- inverse perovskite Ba3PbO: r2SCAN+rVV10 magnetic moment 0.00 μB/atom
- delafossite CuRhO2, temperature: 300: Boltzmann equation in PET-MAD, on a structure that the potential relaxed and DFT didn't share of the lattice thermal conductivity that is tunnelling between modes at 300 K by the Boltzmann equation in a learned potential 0.0 %, share of the heat-carrying phonons' scattering that is by four-phonon collisions at 300 K by the Boltzmann equation in a learned potential 23 %, free path beyond which half of the heat is carried at 300 K by the Boltzmann equation in a learned potential 55.5 nm
- BiZrSbS5 [Cm, no. 8]: r2SCAN+rVV10 formation energy -0.85 eV/atom
- Hg(IO3)2 [P21]: HSE06+D3 volume 15.9 Å³/atom [measured: volume = 15.78 Å³/atom (diffraction)]
- SbTeI [F-43m, no. 216]: r2SCAN+rVV10, averaged at 300 K mean hole mass 2.28 mₑ
- Rb2MgSnF6 [Fm-3m, no. 225]: r2SCAN+rVV10 volume 16.3 Å³/atom
- PtHf2Se4S2 [C2/m, no. 12]: HSE06 calculated least direct gap 1.49 eV
- Na3LuF6 [P21/c]: r2SCAN calculated least direct gap 6.80 eV
- Hf3GeO8 [I-42m]: PBEsol largest longitudinal piezoelectric stress coefficient 2.20 C/m², largest longitudinal piezoelectric strain coefficient 47.9 pC/N, largest longitudinal piezoelectric voltage coefficient 126.2 mV m/N, largest piezoelectric shear coefficient 121.3 pC/N, hydrostatic piezoelectric coefficient 0.0 pC/N, largest coupling of a longitudinal thickness vibration 7.5 %
- ZnFe7O8 [P2/c, no. 13]: r2SCAN+U magnetic moment 0.25 μB/atom
- H-LaBO3 [P21/m, no. 11], temperature: 300: Boltzmann equation in r2SCAN mean lattice thermal conductivity in r2SCAN at 300 K 2.47 W/(m K)
- AgBe3ScS5 [R3m, no. 160]: HSE06 calculated band gap 1.91 eV
- NaGaGeSe4 [I-4, no. 82]: r2SCAN+rVV10 formation energy -0.70 eV/atom
- MgBAsO4 [Pnma, no. 62]: HSE06 formation energy -2.11 eV/atom
- LiGeP [P63mc, no. 186]: r2SCAN formation energy -0.35 eV/atom
- LaRhBi [F-43m, no. 216]: r2SCAN density 9.28 g/cm³, cohesive energy 4.70 eV/atom, states at Fermi level 1.854 per eV per atom
- PtIrSe4 [P2/m, no. 10]: r2SCAN spin polarisation of the current, negative for the minority spin 0.0 %, lowest plasma frequency of any direction 2.96 eV, highest plasma frequency of any direction 4.17 eV, resistivity times mean free path 23.9 10⁻¹⁶ Ω m², resistivity times mean free path, along the best axis 19.6 10⁻¹⁶ Ω m², resistivity times mean free path, along the worst axis 35.4 10⁻¹⁶ Ω m²
- CsCd2AsI2 [P-4m2, no. 115]: HSE06 calculated band gap 1.98 eV
- BiMgO2Br [Cmcm]: HSE06 calculated least direct gap 4.72 eV, density 6.18 g/cm³, energy above competing phases 102 meV/atom
- Be(OH)F [Pmn21, no. 31], gap: G0W0: the Bethe-Salpeter equation (on r2SCAN's bands, from G0W0's gap) calculated photon energy of the first bright exciton (counted from G0W0's gap) 8.97 eV
- Cu2ZnSiSe4 [Pc]: r2SCAN+rVV10 magnetic moment 0.00 μB/atom
- HgBi2P2 [C2/m, no. 12]: r2SCAN+rVV10 magnetic moment 0.00 μB/atom
- LiPd2H [I4/mmm]: PBEsol phonon-limited resistivity at 300 K along the best direction 4.08 μΩ cm, ratio of the highest to the lowest resistivity by direction 1.19, phonon-limited resistivity at 77 K by Ziman's formula 0.64 μΩ cm, rise of the phonon-limited resistivity with temperature at 300 K 0.40 % per K, Drude lifetime of the electrons at 300 K 25.4 fs, plasma energy in PBEsol 6.69 eV
- Na2Nb4O11 [Cmm2, no. 35]: GW (G₀W₀@r2SCAN) calculated band gap 3.59 eV [measured: Na2Nb4O11 (C2/c): band gap = 3.6 eV (powder)]
- K2PdTe [Cmcm, no. 63]: r2SCAN+rVV10 formation energy -0.80 eV/atom
- InZrS2 [R-3m]: r2SCAN magnetic moment 0.00 μB/atom
- ordered Ba0.5Ca0.5Be2As2 [P-3m1, no. 164], temperature: 300, grain: 50: r2SCAN+rVV10 lattice thermal conductivity in its best direction at 300 K by the Boltzmann equation in r2SCAN 13.27 W/(m K), mean lattice thermal conductivity with one isotope of each element at 300 K by the Boltzmann equation in r2SCAN 10.15 W/(m K), share of the heat-carrying phonons' scattering that is by four-phonon collisions at 300 K by the Boltzmann equation in r2SCAN 10 %, free path beyond which half of the heat is carried at 300 K by the Boltzmann equation in r2SCAN 24.9 nm, share of the lattice thermal conductivity in r2SCAN with dispersion forces at 300 K that is left in grains of 50 nm 58 %
- AuAlSiSe4 [I-4, no. 82]: r2SCAN volume 24.9 Å³/atom
- KLi3Ta4O12 [Im-3]: r2SCAN+rVV10 volume 10.9 Å³/atom
- TlHS [Pmc21, no. 26]: vdW-DF-cx density 6.56 g/cm³
- LaCl [P63/mmc]: r2SCAN+rVV10 density 5.56 g/cm³, cohesive energy 4.62 eV/atom, states at Fermi level 0.613 per eV per atom
- Hg7Sb2 [R-3]: r2SCAN+rVV10, for the best-conducting or the mean polarisation energy of the lowest plasmon for the best-conducting or the mean polarisation 10.40 eV